compound, space group, case, expt., method, remark, result
TlScCdF6, P312, -, -, PBEsol, -, static dielectric constant 9.1
PtS, P42/mmc, -, "band gap 1.4 eV (powder, diffuse reflectance)", HSEsol, -, calculated smallest direct gap 1.784 eV
Al6P5Sb, "P3m1, trigonal", -, -, revM11, -, calculated band gap 5.10 eV
GaInAg2GeO6, "C2, monoclinic", -, -, PBEsol, doubtful, static dielectric constant 8.9
La2Ge2Se, "R-3m, rhombohedral", [0001]–[11-20] shear strain: +2.25%, -, PET-OMat-S (machine-learned potential), -, energy relative to the unstrained cell 1.657 meV/atom; shear stress 0.895 GPa
AgInTe2 (silver indium telluride), "I-42d, tetragonal", -, "a = 6.42, c = 12.59 Å (chalcopyrite, 298 K), density 6.12 g/cm³ (chalcopyrite, X-ray)", HSE06, -, lattice constant a 6.534 Å; lattice constant c 12.82 Å; density 5.799 g/cm³; mean distance to the nearest neighbour 2.811 Å; shortest distance from In to its first shell of neighbours 2.812 Å; longest distance from In to its first shell of neighbours 2.812 Å
ScS, P63/mmc, -, ScS (Fm-3m): volume 17.23 Å³/atom (diffraction), HSE06, -, volume 17.8 Å³ per atom
GaAgSc, "P-6m2, hexagonal", "+1.5% [1-100] uniaxial strain, lateral dimensions fixed", -, HSE06, -, "density of states within about 0.2 eV of the Fermi level 0.500 states/eV per atom; mean Fermi velocity 5.548 10⁵ m/s; energy relative to the unstrained cell 2.408 meV/atom; uniaxial stress, positive in tension 2.629 GPa"
TaC (tantalum monocarbide), "P-62m, hexagonal", -, "TaC (cubic, Fm-3m): formation enthalpy -143.1 kJ/mol (298 K)", HSE06, -, formation energy -0.19 eV per atom
LuY3O8, "Cm, monoclinic", -, -, PBEsol, -, transverse speed of sound in a polycrystal 3.142 km/s; elastic Debye temperature 452.1 K
Sr4SbPBr2, "I-4m2, tetragonal", pressurized to 4 GPa, -, PBEsol, doubtful, mean electronic relative permittivity 8.022; long-wavelength refractive index (mean over directions) 2.832
Cd3Mg2Se2Te3, R3m, -, -, HISS, -, calculated smallest direct gap 1.711 eV; hole mass (harmonic mean over directions) 0.383 m_e
TiAg2BeSe4, "I-4, tetragonal", pressurized to 3 GPa, -, HSE06, -, lowest optical phonon at the zone centre (negative if imaginary) 25.03 cm⁻¹
Cd2SrK2S4, "C2/m, monoclinic", -, -, PBEsol, -, electron effective mass 0.27 electron masses
Zn2InN, R-3m, -, -, HSE03, -, calculated band gap 0.00 eV
Pt3TeS4Se, "R3, rhombohedral", -, -, rVV10, -, elastic constant C33 35.75 GPa; elastic constant C44 27.16 GPa; Poisson's ratio (Hill average) 0.241